{"compound": "ordered Hf₀.₇₅Ti₀.₂₅O₂", "space_group": "#121", "method": "GW (G₀W₀@PBE)", "theoretical lowest direct band-gap energy E_dir [eV]": 5.491}
{"compound": "RhAl₃", "space_group": "#221", "method": "r²SCAN", "remark": "without LO-TO splitting", "maximum zone-center phonon frequency (no LO-TO splitting) [cm⁻¹]": 376}
{"compound": "ordered Sn₀.₅Ge₀.₅Se", "space_group": "#8", "method": "PET-OMat-S (machine-learned potential)", "remark": "without LO-TO splitting", "maximum zone-center phonon frequency (no LO-TO splitting) [cm⁻¹]": 173}
{"compound": "aluminium niobate", "space_group": "#115", "method": "MACE-MPA-0 (machine-learned potential)", "remark": "doubtful: the cell is unstable against strain in DFT", "single-crystal elastic constant C11 [GPa]": 332.0, "single-crystal elastic constant C12 [GPa]": 256.9, "single-crystal elastic constant C13 [GPa]": 78.18, "single-crystal elastic constant C33 [GPa]": 265.1, "single-crystal elastic constant C44 [GPa]": -423.8}
{"compound": "MgZnSi", "space_group": "#187", "method": "PET-MAD-S 1.6 (machine-learned potential)", "remark": "doubtful: it relaxed to a cell whose proportions differ from the given one's by over 8%", "lowest zone-center optical phonon frequency (negative if imaginary) [cm⁻¹]": -58.79}
{"compound": "zinc sulphide", "space_group": "#136", "experimental value": "ZnS (16-layer polytype, P63mc): volume 19.78 Å³/atom (diffraction)", "method": "WC", "cell volume per atom [Å³ per atom]": 20.7}
{"compound": "BiSbSeTe₂", "space_group": "#160", "method": "PET-MAD-S 1.6+D3(BJ) (machine-learned potential)", "cell volume per atom [Å³ per atom]": 31.7}
{"compound": "TaSbO₅", "space_group": "#6", "method": "GW (G₀W₀@PBE)", "theoretical lowest direct band-gap energy E_dir [eV]": 4.065}
{"compound": "TiO2", "space_group": "P42/nmc", "experimental value": "TiO2 (P42/mnm): highest zone-centre phonon 828 cm⁻¹ (300 K, polarised Raman)", "method": "GGA-PBE", "remark": "without LO-TO splitting", "maximum zone-center phonon frequency (no LO-TO splitting) [cm⁻¹]": 633}
{"compound": "La2Ag2ZnSn", "space_group": "Pc", "method": "r²SCAN", "density of states N(E) averaged over approximately EF ± 0.4 eV [states/eV per atom]": 0.653}
{"compound": "Ba₂HfTaO₆", "space_group": "#123", "system": "-2.4% uniaxial strain along [001]", "method": "PET-MAD-S 1.6 (machine-learned potential)", "E_strained − E_unstrained [meV/atom]": 8.919, "stress along the uniaxial loading direction (positive for tension) [GPa]": -8.619}
{"compound": "Na₄BN₂Cl", "space_group": "#123", "method": "GGA-PBEsol", "remark": "without LO-TO splitting", "maximum zone-center phonon frequency (no LO-TO splitting) [cm⁻¹]": 1629}